Calculated properties

| crystal | space group | case | theory | remark | atomic volume [Å^3/atom] | experiment |
|---|---|---|---|---|---|---|
| Ir$_3$Pd$_3$GeSi$_2$ | P$\bar{6}$ | - | MACE-MPA-0 (machine-learned potential) | - | 14.5 | - |
| Rb$_2$Te | P6$_3$/mmc | at 3 GPa | PET-MAD-S 1.6 (machine-learned potential) | - | 36.4 | - |
| BiNa$_2$SbO$_4$ | C2 | ordered C2 structure with 100% unlike-atom pairs | PBEsol+D3(BJ) | doubtful: it relaxed to a cell whose proportions differ from the given one's by over 8% | 14.2 | - |
| ZnHgBa$_2$O$_4$ | P4/mmm | - | DFT-PBEsol | - | 18.3 | - |
| double perovskite MoNiSr$_2$O$_6$ | I4/m | - | PBEsol+U | not the ground state | 12.1 | volume 12.16 Å³/atom (diffraction) |
| GaIn$_3$ | Cmmm | biaxially strained by -4.5% in the (100) plane | DFT-PBEsol | - | 23.2 | - |
| α-quartz SiO2 | P3221 | -1.2% biaxial strain in the (10-10) plane | DFT-PBE | - | 13.1 | unstrained SiO2 (P3221): volume 12.54 Å³/atom (diffraction) |
| CsPbICl2 | P4/mmm | - | DFT-PBE | - | 42.6 | - |